Simulation summary

| Compound | Space group | System | experimental value | Theory | Remark | Result |
|---|---|---|---|---|---|---|
| CdZnS2 | P3m1 | - | - | PBE+D3(BJ) | - | cell volume per atom 22.5 A^3/atom |
| SnCuO2 | Pm, #6 | at p = 1.5 GPa | - | rev-vdW-DF2 | - | average DOS within approximately ±0.2 eV of the Fermi level 0.283 states/eV per atom; Fermi-surface average of v_F 3.694 10⁵ m/s |
| rock-salt RbCl | Fm-3m | - | band gap 8.2 eV (rocksalt, 80 K, direct, Γ15(3/2)-Γ1 interband threshold, optical absorption) | DFT-HSE06 | - | calculated min. direct gap 6.391 eV |
| MnFe2Ni9 | P4/mmm, #123 | under biaxial strain of -1% in the (001) plane | - | DFT-PBE | - | calculated VBM–CBM gap 0.00 eV |
| In2BSbAs2 | Imm2, #44 | under biaxial strain of -1.5% in the (001) plane | - | DFT-PBEsol | - | unit-cell parameter a 3.990 Å; b lattice parameter 11.92 Å; lattice parameter c 6.020 Å; calculated density 5.940 g/cc; average nearest-neighbor distance ⟨d_NN⟩ 2.295 Å; shortest bond length from B to its first coordination sphere 2.066 Å |
| WZrS4 | P-3m1, #164 | - | - | DFT-PBE | - | average DOS within approximately ±0.4 eV of the Fermi level 0.152 states/eV per atom |
| In3AlP4 | P-43m, #215 | - | - | DFT-PBE | - | hole effective mass m_h* harmonically averaged over directions 0.224 m0 |
| trigonal Se | P3221 | +2% uniaxial strain along [0001], other dimensions held | unstrained Se (P3221): smallest direct gap 1.95 eV (at an unstated temperature) | DFT (LDA) | - | calculated min. direct gap 0.222 eV |
| 6H-SiC | - | under biaxial strain of -1% in the (10-10) plane | unstrained SiC (6-layer polytype, P63mc): volume 10.36 Å³/atom (diffraction) | PET-OMat-S (machine-learned potential) | - | cell volume per atom 10.3 A^3/atom |
| SnPb2SiO8 | Cmm2, #35 | - | - | SevenNet-0+D3(BJ) (machine-learned potential) | - | shear modulus (VRH average) 69.58 GPa; Young's modulus (Voigt–Reuss–Hill average) 181.3 GPa; Poisson's ratio (Hill) 0.303; v_L (polycrystal) 5.560 km/s; isotropic aggregate V_S 2.957 km/s; Debye temperature from elastic wave velocities 429.9 K |
| In8P3As5 | R3m | - | - | PET-MAD-S 1.6+D3(BJ) (machine-learned potential) | - | formation energy from the elements -0.36 eV per atom |
| B2 NiTi | Pm-3m | - | formation enthalpy -15.9 kcal/mol, or -0.345 eV/atom (CsCl type, 298 K) | SCAN | doubtful: it includes the strain energy of another functional's geometry | formation energy from the elements -0.40 eV per atom |
| TaRuO4 | P21/c, #14 | - | - | DFT-r2SCAN | - | net magnetic moment μ 0.17 Bohr magnetons per atom |
| kesterite Cu2ZnGeTe4 | - | under biaxial strain of -1.6% in the (001) plane | unstrained Cu2ZnGeTe4 (stannite, I-42m): density 6.067 g/cm³ (300 K, X-ray) | DFT-r2SCAN | - | unit-cell parameter a 5.925 Å; lattice parameter c 12.20 Å; calculated density 6.011 g/cc; average nearest-neighbor distance ⟨d_NN⟩ 2.568 Å; shortest bond length from Zn to its first coordination sphere 2.626 Å; largest Zn–ligand distance in the first coordination shell 2.626 Å |
| KSrZrNbO6 | F-43m | - | - | DFT-r2SCAN | - | cell volume per atom 13.6 A^3/atom |
| Al4TeSe2S | P3m1, #156 | - | - | PBE+D3(BJ) | - | cell volume per atom 25.1 A^3/atom |
| wurtzite GaSb | P63mc | -0.5% uniaxial strain along [0001] | unstrained GaSb (F-43m): density 5.62 g/cm³ (298 K) | DFT-PBE | - | unit-cell parameter a 4.384 Å; lattice parameter c 7.184 Å; calculated density 5.317 g/cc; average nearest-neighbor distance ⟨d_NN⟩ 2.687 Å; shortest bond length from Ga to its first coordination sphere 2.687 Å; largest Ga–ligand distance in the first coordination shell 2.692 Å |
| HgS | P63mc, #186 | starting from P63mc structure 2 | - | MACE-MPA-0 (machine-learned potential) | - | energy per atom referenced to form 1 in space group P63mc 0.93 meV/atom |
| Mo | I4/mmm, #139 | - | - | DFT-PBE | - | average DOS within approximately ±0.4 eV of the Fermi level 0.951 states/eV per atom |
| ZrMoS2 | Pmm2, #25 | - | - | MACE-MPA-0 (machine-learned potential) | without LO-TO splitting | highest Γ-point phonon frequency 307 cm^-1 |
| ZrTi3O8 | C222, #21 | under biaxial strain of +2.4% in the (100) plane, other dimensions fixed | - | rigid-ion Morse (force field) | - | strain-induced change in total energy 17.07 meV/atom; average in-plane stress (σ_xx + σ_yy)/2 (tensile > 0) 8.906 GPa |
| NaLiHg | P-6m2 | on the lattice of NaAuHg | - | DFT-PBE | - | C13 14.07 GPa; C33 25.93 GPa; C44 6.47 GPa; Poisson's ratio (Hill) 0.325; v_L (polycrystal) 2.432 km/s; isotropic aggregate V_S 1.239 km/s |
| Ta3Nb2N5 | Amm2, #38 | - | - | MACE-MPA-0 (machine-learned potential) | - | cell volume per atom 10.9 A^3/atom |
| ScSnSe2I | I-4m2, #119 | - | - | MACE-MPA-0 (machine-learned potential) | - | shear modulus (VRH average) 13.39 GPa; Young's modulus (Voigt–Reuss–Hill average) 35.38 GPa; C11 47.56 GPa; C12 31.17 GPa; C13 20.08 GPa; C33 58.22 GPa |
| Ba2CoWO6 | Fm-3m, #225 | under biaxial strain of +0.75% in the (001) plane | unstrained Ba2CoWO6 (Fm-3m): optical gap 2.6 eV (single crystal, surface photovoltage at room temperature) | DFT-PBE | - | calculated VBM–CBM gap 0.00 eV |
| SnSSe | - | free-standing 2D crystal, lattice parameters set to WSSe values | - | DFT (LDA) | doubtful | vacuum work function 5.57 eV |
| zinc-blende GaN | - | under biaxial strain of +2.4% in the (001) plane | unstrained GaN (zincblende, F-43m): density 6.095 g/cm³ | DFT-PBEsol | - | calculated density 5.996 g/cc; average nearest-neighbor distance ⟨d_NN⟩ 1.961 Å; shortest bond length from Ga to its first coordination sphere 1.961 Å; largest Ga–ligand distance in the first coordination shell 1.961 Å; ε_zz (z normal to the (001) plane) -2.695 % |
| NaCl-type ScBi | - | - | - | DFT-r2SCAN | - | cell volume per atom 27.2 A^3/atom |
| HfWO5 | Pm | +2.4% uniaxial strain along [001] | - | DFT-r2SCAN | - | unit-cell parameter a 3.858 Å; b lattice parameter 3.784 Å; lattice parameter c 6.686 Å; calculated density 7.627 g/cc; average nearest-neighbor distance ⟨d_NN⟩ 1.890 Å; shortest bond length from Hf to its first coordination sphere 1.963 Å |
| MnGeN2 | P3m1 | +1% biaxial strain in the (0001) plane | - | SevenNet-0 (machine-learned potential) | not the ground state | cell volume per atom 12.3 A^3/atom |
| Na6SbBi | P-6m2 | - | - | WC | doubtful: the gap is so narrow that the bands may be crossed or inverted | calculated min. direct gap 0.074 eV |
| RbSrBi | Imm2, #44 | - | - | DFT-PBEsol | - | calculated density 5.002 g/cc; average nearest-neighbor distance ⟨d_NN⟩ 3.478 Å; unit-cell parameter a 4.770 Å; b lattice parameter 5.651 Å; lattice parameter c 18.82 Å; average distance from the Rb site to its first coordination shell 3.736 Å |